Computed values

rev-vdW-DF2 predicts that TiIrBr$_{6}$ (C2/c, No. 15) has a net spin moment of 0.12 μ_B/atom.

LDA predicts that the (100) face of MgInAl$_{2}$Si$_{2}$ (Pmn2$_{1}$, No. 31) (4.0 Å thick film) has a mean NN distance of 2.524 angstrom, a slab thickness d between the centres of the outermost atoms of 3.526 angstrom and a minimum distance between any two atoms of 2.423 angstrom.

PBEsol predicts that the (11$\bar{2}$0) face of GaAl$_{3}$As$_{3}$Bi (R3m, No. 160) (8.3 Å thick film) has a VBM depth below vacuum of 4.85 eV.

rSCAN gives rhombohedral molybdenum(IV) sulfide a calculated smallest valence-to-conduction band gap at the same k-point of 1.772 eV.

PBEsol gives Hf$_\text{Sn}$ (site 1 of 2) in Sn$_{2}$Si$_{3}$GeN$_{8}$ (Pm, No. 6) (1 out of 4) a substitution energy E$_{sub}$ of -3.85 eV.

PBEsol predicts that V$_\text{In}^{0}$ (site 2 of 3) in In$_{3}$GaO$_{6}$ (R3, No. 146) (40 atoms per supercell) has a net magnetic moment of the simulation cell (spin only) of 2.999 Bohr magnetons and a maximum spin magnetic moment on a single atom of 0.408 Bohr magnetons.

BLYP predicts that silver subfluoride (Ag$_{2}$F) (P$\bar{3}$m1, No. 164) has an atomic volume of 16.4 A^3/atom. In the lab, it shows a volume of 14.56 Å³/atom (diffraction).

PET-MAD-S 1.6 (machine-learned potential) predicts that WGeSi (P4/nmm, No. 129) (remark: without LO-TO splitting) has a maximum zone-center phonon frequency (no LO-TO splitting) of 403 cm-1.

LDA predicts that Cl$_\text{S}$ (next to 2 Pt and 1 Sn) in Sn$_{2}$PtS$_{2}$Se$_{4}$ (Cm, No. 8) (1 out of 6) (remark: doubtful: it includes the strain energy of another functional's geometry) has a substitution energy E$_{sub}$ of -0.01 eV.

PBEsol gives a neutral Ga-on-P antisite in zinc-blende GaP (F-43m) (32-atom cell) an average outward relaxation of the first-neighbor shell around the defect of 0.062 angstrom and a max. displacement of host atoms of 0.062 angstrom.

LDA predicts that TiCoNi$_{2}$Al$_{2}$ (Amm2, No. 38) has a DOS near E$_{F}$ (about ±0.2 eV) of 0.634 states/eV per atom.

PBEsol predicts that the (10$\bar{1}$0) face of CdMgO$_{2}$ (R$\bar{3}$m, No. 166) (4.5 Å thick film) has a surface energy γ of 1.59 J m⁻².

SevenNet-l3i5 (machine-learned potential) predicts that V$_\text{Zn}^{0}$ in CdZnO$_{2}$ (Pmm2, No. 25) (+1% biaxial strain in the (100) plane of the ordered structure, 32-atom supercell, referenced to the pure elements) has a formation enthalpy of 4.81 eV.

r2SCAN predicts that the (010) face of CsNC (Amm2, No. 38) (11.5 Å thick film) has a conduction band minimum below the vacuum level of 1.08 eV.

PBE gives the (10$\bar{1}$0) face of hexagonal lanthanum(III) chloride (13.2 Å thick film) a VBM depth below vacuum of 7.69 eV.

r2SCAN predicts that C$_\text{N}$ (site 4 of 4) in Al$_{3}$N$_{2}$P (P3m1, No. 156) (dopant: C, 8.33%) has a DOS near E$_{F}$ (about ±0.4 eV) of 0.059 states/eV per atom.

PBE gives Zr2NbMn8Al (P3m1) (remark: doubtful) a net spin moment of 0.08 μ_B/atom.

r2SCAN+D3(BJ)-ATM gives Li$_{2}$TaNbO$_{6}$ (R$\bar{3}$, No. 148) an electron effective mass m* of 0.66 m₀.

PBE+D4 gives InGa$_{2}$Al$_{3}$P$_{6}$ (Cm, No. 8) an electron effective mass m* of 0.25 m₀.

HSE06@PBE gives the (11$\bar{2}$0) face of KCaCO$_{3}$F (P$\bar{6}$m2, No. 187) (12.9 Å thick film) a calculated bandgap of 5.63 eV.

PBE predicts that V$_\text{Si}^{0}$ (next to 1 Ge, 1 Mo, 4 Si and 4 W) in W$_{2}$MoGeSi$_{5}$ (Cm, No. 8) (27 atoms per supercell) has an average outward relaxation of the first-neighbor shell around the defect of -0.007 angstrom and a max. displacement of host atoms of 0.136 angstrom.

LDA gives AlNbN$_{2}$ (R$\bar{3}$m, No. 166) (remark: doubtful) an average v$_{F}$ of 4.728 10⁵ m/s.

LDA predicts that MgZnO$_{2}$ (R$\bar{3}$m, No. 166) (remark: doubtful: it includes the strain energy of another functional's geometry) has a formation energy of -2.37 eV per atom.

PBEsol gives the (11-20) surface of ScAlN2 (P3m1) (10.0 Å film) a VBM depth below vacuum of 4.31 eV.